Computed values

- NiCuAl4 (P3m1), Al-site Hg (next to 3 Ni), 1 out of 16: PET-OMat-S (machine-learned potential) substitution energy 1.25 eV
- Sc3In3Y2N8 (Pm): PET-OMat-S (machine-learned potential) formation energy -1.04 eV per atom
- barium zirconium sulfide (BaZrS3) (P3m1): HSE06@PBE calculated smallest direct gap 2.504 eV; vs lab value: BaZrS3 (distorted perovskite, Pnma): band gap 1.7 eV (powder, photoluminescence and diffuse reflectance)
- RuIr(100) surface (C2/m), 4.4 Å slab: DFT-PBEsol mean distance to the nearest neighbour 2.560 Å, distance between the film's outermost nuclei 2.063 Å, shortest distance between two atoms 2.541 Å
- CsOs2O6 (I4_1/amd), Cs-site K, 1 out of 4: DFT-PBEsol lattice constant a 7.177 Å, lattice constant c 10.15 Å, mean distance from the doped site to its 6 nearest neighbours 3.104 Å, change in volume per atom -0.643 %
- Cd2HgSeTe2 (Imm2): DFT-r2SCAN calculated smallest direct gap 0.357 eV
- SnSi2 (I-4m2), Sn-site Al, 1 out of 10: DFT-r2SCAN substitution energy 0.26 eV
- In3P2As (Imm2), (010) surface, 12.6 Å film: DFT-r2SCAN mean distance to the nearest neighbour 2.554 Å, distance between the film's outermost nuclei 11.02 Å, shortest distance between two atoms 2.524 Å
- Li2TaNbO6 (R-3), (11-20) surface, 5.2 Å film: r2SCAN+D3(BJ)-ATM surface energy 1.16 J/m²
- GaSbP2(010) surface (Ima2), 9.6 Å slab: DFT-PBEsol calculated smallest direct gap 0.766 eV
- InGa3TeSe3 (P3m1), neutral Te-on-In antisite defect, (0001) biaxial strain ε = -0.75% (indexed on the ordered crystal's axes), 32 atoms per cell: r2SCAN+D4 calculated gap between filled and empty levels 0.203 eV
- MgCu2 (Fd-3m), neutral Cu monovacancy, supercell of 24 atoms, under copper-rich conditions: DFT-PBE formation energy 1.09 eV